With r2SCAN+U, we obtain for the (001) surface plane of Mg₉V₁₀O₂₄ (space group P-1, no. 2) an adsorption energy E_ads of CO on a surface metal or metalloid cation of -1.31 eV. With r2SCAN meta-GGA, we obtain for Fe13Ir3 (space group Pm-3m) a largest local moment of 2.99 Bohr magnetons, a volume magnetization μ_0M of 2.28 T, an abs(P(E_F)) of 28 % and an energy change from FM to the most stable non-FM ordering of 147 meV per magnetic atom. Calculations on Ni₅Pd₄ (space group I4/mmm, no. 139) with r2SCAN meta-GGA yield a mass density of 10.49 g cm⁻³, a formation energy ΔE_cp relative to the most competing phases of 31 meV atom⁻¹, a cohesion energy of 4.39 eV per atom and a D(E_F) of 1.12 per eV per atom. Calculations on wolframite-type gallium orthotantalate (space group P2/c, no. 13) with HSE06 hybrid DFT yield a static ε_r of 21.1. Calculations on the (110) surface plane of WBe₁₂ (space group I4/mmm, no. 139) with r2SCAN meta-GGA yield a vacuum work function of 4.87 eV. With r2SCAN+rVV10, we obtain for Hg₃TeI₄ (space group Cc, no. 9) an E_form of -0.30 eV per atom. With r2SCAN meta-GGA, we obtain for SrCuSn₃ (space group Cmmm, no. 65) an average volume per atom of 26.1 A^3/atom. With r2SCAN+rVV10, we obtain for K₂MgSnTe₄ (space group I-42m, no. 121) a shear elastic modulus of 13 GPa and a modulus of elasticity in tension of 33 GPa. With the study of adsorption in HSE06+D4 (starting from r2SCAN's structures), we obtain for the (10-11) surface plane of ThCu₂P₂ (space group P-3m1, no. 164) (slab: large) (remark: at this coverage) a H adsorption energy (HSE06+D4) of 0.92 eV. With r2SCAN meta-GGA, we obtain for a neutral N vacancy defect in Sr₂InN (space group Cmcm, no. 63) (N-rich) a defect formation enthalpy ΔH_f of 1.02 eV. Calculations on Bi₂TeS₅ (space group P2₁/m, no. 11) with r2SCAN+rVV10 yield an exfoliation energy of 31.2 meV/Å² and an E_exf (no vdW term) of 17.55 meV/Å². With r2SCAN+rVV10, we obtain for the (150) surface plane of Hf₃ZnO (space group Cmcm, no. 63) an E_surf of 2.10 J m-2. Calculations on Mg₃Hg₂Se₅ (space group I-4m2, no. 119) with r2SCAN+rVV10 yield a mass density of 5.31 g cm⁻³, a formation energy ΔE_cp relative to the most competing phases of 29 meV atom⁻¹ and a cohesion energy of 2.99 eV per atom. Calculations on Mn₄FeGa (space group Cmmm, no. 65) with r2SCAN meta-GGA yield a largest local moment of 3.48 Bohr magnetons, a volume magnetization μ_0M of 0.00 T, an abs(P(E_F)) of 0.00 % and an energy change from FM to the most stable non-FM ordering of -118 meV per magnetic atom. Calculations on Mg vacancy in Mg4Nb2O9 (space group P-3c1) with the study of a defect (r2SCAN, against HSE06's band edges, with one trapped carrier's self-interaction removed) yield a defect formation energy E_f (E_F at midgap, most favorable chemical potentials) of 1.70 eV. With HSE06 hybrid DFT, we obtain for LaCuW₂O₈ (space group P-1, no. 2) a calculated lowest direct bandgap of 2.73 eV. Calculations on the (101) surface plane of Na₃Mo₂N₅ (space group I4₁, no. 80) with r2SCAN meta-GGA (remark: may be polar) yield an E_surf of 0.97 J m-2. Calculations on Pt₈Ga (space group I4/mmm, no. 139) with r2SCAN meta-GGA yield an energy cost of the most favourable interchange of two atoms of different species of 0.15 eV. Calculations on Tc₄FeGe₃ (space group P-31m, no. 162) with r2SCAN meta-GGA yield a largest local moment of 2.55 Bohr magnetons, a volume magnetization μ_0M of 0.00 T, an abs(P(E_F)) of 0.00 % and an energy change from FM to the most stable non-FM ordering of -124 meV per magnetic atom. With HSE06 hybrid DFT, we obtain for Sr₃CaHf₄O₁₂ (space group Pm, no. 6) a calculated E_gap of 5.91 eV. Calculations on Ba₁₆MoTe₇O₄₀ (space group P-1, no. 2) with r2SCANh yield an E_form of -2.31 eV per atom. With r2SCAN+U, we obtain for dirubidium manganese tetrafluoride (space group I4/mmm, no. 139) a net magnetic moment μ of 0.00 Bohr magnetons per atom. With r2SCAN+rVV10, we obtain for the (101) surface of Tl2CdBr2Cl2 (space group Ama2) (remark: perhaps lowered by a distortion) an E_surf of 0.29 J m-2. In the lab, Bi2In4S9 (P21/m) shows a volume of 23.40 Å³/atom (diffraction). With r2SCAN+rVV10, at 300 K with vibrations, we obtain for Bi₂In₄S₉ (space group P2₁/m, no. 11) a mean atomic volume at room temperature (r²SCAN, lattice vibrations included) of 23.71 A^3/atom.